DFT results

Zr2HfCN2 (C2, No. 5), ordering with C2 symmetry, 50% of pairs unlike / GGA-PBE / enthalpy of formation -1.5 eV/atom
GaIn5P6 (Pm, No. 6) / HSE / calculated band gap 1.3 eV
Mn4SeTe3 (P4mm) / vdW-DF-cx (remark: not the ground state) / calculated band gap 0.0 eV
InGaPSb (Pmm2) / PET-OMat-S (machine-learned potential) / volume per atom 28 Å³/atom
TaBaO3 (Pm-3m, No. 221) / PET-OMat-S (machine-learned potential) / volume per atom 14 Å³/atom
AlInO3 (R3m, No. 160), under biaxial strain of -1% in the (11-20) plane / GGA-PBEsol / unit-cell parameter c 17.78 angstrom / crystallographic density Dx 5.827 g/cm^3 / average nearest-neighbour interatomic distance 1.927 angstrom / smallest first-neighbour distance of aluminum 1.868 angstrom / d_max from Al to its first coordination shell 1.879 angstrom / lattice strain Δd/d0 of the (11-20) planes 0.992 %
SnTaS2Se2, atomically thin sheet, in-plane strain: +1.6%, biaxial / SevenNet-l3i5 (machine-learned potential) / energy difference ΔE with respect to the unstrained lattice 3.279 meV per atom / average in-plane stress σ2D (+ tensile, − compressive) 0.794 N/m
ordered In0.5Ga0.5S (P-6m2, No. 187) / PBE+D3 / volume per atom 24 Å³/atom
Pt3Ru5 (P-6m2, No. 187), +2.4% biaxial strain parallel to (0001), zero out-of-plane strain / GGA-PBEsol / D(E) averaged from about 0.2 eV below to about 0.2 eV above EF 1.175 states/eV per atom / energy difference ΔE with respect to the unstrained lattice 34.11 meV per atom / mean biaxial stress (tension positive) 15.60 GPa
Co2SrP2O8 (P-1, No. 2) / PBE+U / enthalpy of formation -2.6 eV/atom
Ge9Si5 (R3m, No. 160), +1.6% biaxial strain parallel to (0001), zero out-of-plane strain / GGA-PBEsol / average nearest-neighbour interatomic distance 2.420 angstrom / smallest first-neighbour distance of silicon 2.352 angstrom / d_max from Si to its first coordination shell 2.440 angstrom
Be2Li2GeS (P4mm, No. 99) / HSE06@PBE / calculated minimum vertical band gap 1.488 eV
In2AlP2As (P3m1) / GFN1-xTB (tight binding) / volume per atom 25 Å³/atom
AsTaO4 (Cmmm), at 3 GPa / GLLB-SC / harmonic average of the effective mass of holes over crystal directions 1.632 m_e
SbGaSe2Te (Pm), +3% uniaxial strain along [100] / LDA / D(E) averaged from about 0.2 eV below to about 0.2 eV above EF 0.298 states/eV per atom
ordered CoGe0.25Si0.75 (P21, No. 4), uniaxial strain ε = +0.5% along [001] / GFN1-xTB (tight binding) / volume per atom 12 Å³/atom
CaSi (P63/mmc, No. 194) / GGA-PBE / crystallographic density Dx 2.244 g/cm^3 / average nearest-neighbour interatomic distance 3.069 angstrom / cell parameter a 3.584 angstrom / unit-cell parameter c 9.068 angstrom / shortest Ca–X distance (X any atom) 3.069 angstrom; vs measured: CaSi (phase not stated): density = 2.39 g/cm³ (orthorhombic)
cubic TaBiBa2O6 (Fm-3m, No. 225), uniaxial strain ε = +3% along [111] / GGA-PBEsol / conduction-band effective mass 0.62 m_e
Ca2FeNbO6 (Pmm2) / WC / calculated band gap 0.0 eV
Sr2HfRuO6 (I4/m) / AM05 (remark: doubtful: it includes the strain energy of another functional's geometry) / enthalpy of formation -2.6 eV/atom
SnTiCaSrO6 (Pmm2, No. 25) / LDA / conduction-band effective mass 1.73 m_e
In2Sc4YN7 (Cm, No. 8), uniaxial strain ε = +3.6% along [010] / GGA-PBEsol / cell parameter a 13.96 angstrom / b-axis lattice constant 3.370 angstrom / unit-cell parameter c 7.854 angstrom / crystallographic density Dx 5.753 g/cm^3 / average nearest-neighbour interatomic distance 2.236 angstrom / smallest first-neighbour distance of indium 2.208 angstrom
Cd2Hg2SeTe3 (Cm) / GGA-PBE / volume per atom 35 Å³/atom
ScNi (Pm-3m, No. 221), under biaxial strain of +1.5% in the (001) plane / MS2 (remark: doubtful: the k-mesh, or the interpolation on it, may be too coarse) / D(E) averaged from about 0.2 eV below to about 0.2 eV above EF 0.662 states/eV per atom
AlCoLa2O6 (P4/mmm, No. 123), under biaxial strain of -1% in the (100) plane / GGA-PBE (remark: doubtful) / D(E) averaged from about 0.2 eV below to about 0.2 eV above EF 0.180 states/eV per atom
Co2Si (Pnma, No. 62), ferromagnetically ordered / r2SCAN+rVV10 (remark: doubtful: it includes the strain energy of another functional's geometry) / enthalpy of formation -0.4 eV/atom; vs measured: Co2Si (Pnma): formation enthalpy = -115 kJ/mol, or -0.399 eV/atom (298 K)
HfNI, sheet / revPBE / ionization potential 5.1 eV
Sc5InN6 (P2/m), -2% uniaxial strain along [010] / r²SCAN (remark: without LO-TO splitting) / highest-frequency Γ mode without LO–TO splitting 663 cm^-1
Zr3SiO8 (Pmmm, No. 47) / GGA-PBEsol / conduction-band effective mass 0.90 m_e
MoHfCN (P3m1, No. 156), -3.6% biaxial strain parallel to (0001), zero out-of-plane strain / r²SCAN / D(E) averaged from about 0.2 eV below to about 0.2 eV above EF 0.745 states/eV per atom / ⟨vF⟩ 3.085 10⁵ m/s / energy difference ΔE with respect to the unstrained lattice 50.12 meV per atom / mean biaxial stress (tension positive) -19.78 GPa
2H-WSe2 (P63/mmc) / GFN1-xTB (tight binding) / harmonic average of the effective mass of holes over crystal directions 0.771 m_e / shear modulus (VRH average) 40.04 GPa / Young's modulus E in the Hill approximation 96.66 GPa / single-crystal elastic constant C11 183.2 GPa / single-crystal elastic constant C12 24.11 GPa; vs measured: WSe2 (1H monolayer, P63/mmc): hole mass = 0.4 m_e (monolayer, doped, scanning SET compressibility); WSe2 (P63/mmc): Young's modulus = 258.6 GPa (monolayer)
MoS2, sheet, +2% uniaxial strain along a shortest lattice vector, other dimensions held / GFN1-xTB (tight binding) (remark: without LO-TO splitting) / highest-frequency Γ mode without LO–TO splitting 404 cm^-1